Simulation summary

- tantalum niobium carbide TaNbC2 (P-6m2, no. 187): SevenNet-l3i5 (machine-learned potential) formation energy -0.2 eV per atom
- hafnium titanium oxide HfTiO4 (I4_1/amd, no. 141): DFT-LDA (remark: doubtful: it includes the strain energy of another functional's geometry) formation energy -3.6 eV per atom; vs expt.: HfTiO4 (orthorhombic alpha-PbO2 type, disordered, Pbcn): formation enthalpy = -3.513 eV/atom (powder, 298 K, oxide-melt solution calorimetry with tabulated oxide enthalpies)